Within DD-r2SCANH, tetragonal Cs₂InCl₅ (I4mm, #107) is found to have a theoretical widest gap near the Fermi level of 6.989 eV and a theoretical gap between filled and empty levels of 6.989 eV. Within r2SCAN, substitutional arsenic on the germanium site (6-fold site) in rhombohedral Al₆Ge₅ (R3̄c, #167) (1 out of 30) is found to have a theoretical widest gap near the Fermi level of 0.603 eV and a theoretical gap between filled and empty levels of 0.000 eV. Substitutional sodium on the silver site in tetragonal AgAuGa₂Se₄ (I4̄, #82) (1 out of 5) was studied in HSE12+SOC, where its theoretical widest gap near the Fermi level equals 1.168 eV and its theoretical gap between filled and empty levels equals 1.168 eV. A neutral gallium monovacancy in monoclinic AuGaSe₂ (Cc, #9) (32-atom host supercell) was studied in DSH (remark: doubtful: the moment doesn't fit the electron count, so bands are partly filled on this k-mesh), where its theoretical widest gap near the Fermi level equals 0.993 eV, its theoretical gap between filled and empty levels equals 0.000 eV, its net spin moment of the cell equals 0.750 μB and its largest spin moment on one atom equals 0.253 μB. Substitutional cadmium on the gold site in cubic Au₃NbTe₄ (P4̄3m, #215) (1 out of 12) was studied in HSE06, where its theoretical widest gap near the Fermi level equals 0.563 eV, its theoretical gap between filled and empty levels equals 0.353 eV, its net spin moment of the cell equals 1 μB and its largest spin moment on one atom equals 0.449 μB. Within LDA, substitutional arsenic on the nitrogen site in hexagonal MoN₂ (P6̄m2, #187) (1 out of 36) is found to have a theoretical widest gap near the Fermi level of 0.905 eV and a theoretical gap between filled and empty levels of 0.905 eV. monoclinic Sc₅Ga₂N₇ (C2/m, #12) was studied in PBEsol, where its theoretical widest gap near the Fermi level equals 0.669 eV and its theoretical gap between filled and empty levels equals 0.669 eV. Cd4Se3Te (P3m1) was studied in HSE06, where its theoretical widest gap near the Fermi level equals 0.823 eV and its theoretical gap between filled and empty levels equals 0.823 eV. Within HSE12s, Sn4Ge2STe5 (P3m1) is found to have a theoretical widest gap near the Fermi level of 0.391 eV and a theoretical gap between filled and empty levels of 0.391 eV. Within HSE06, a neutral scandium monovacancy in rhombohedral ordered Sc₀.₅Ga₀.₅N (R3̄m, #166) (28-atom host supercell) is found to have a theoretical widest gap near the Fermi level of 2.004 eV, a theoretical gap between filled and empty levels of 0.000 eV, a net spin moment of the cell of 3 μB and a largest spin moment on one atom of 0.313 μB. Substitutional selenium on the chlorine site (site 2 of 2) in hexagonal NiCl₂ (P6₃mc, #186) (1 out of 16) was studied in r2SCAN+rVV10, where its theoretical widest gap near the Fermi level equals 0.896 eV and its theoretical gap between filled and empty levels equals 0.000 eV. Measurements on undoped NiCl2 (R-3m) find a band gap of 4.7 eV (single crystal, 100 K, photoconductivity). Within HSE06, substitutional germanium on the gallium site (site 2 of 2) in orthorhombic BaGa₄O₇ (Pmn2₁, #31) (1 out of 16) is found to have a theoretical widest gap near the Fermi level of 4.340 eV and a theoretical gap between filled and empty levels of 0.000 eV.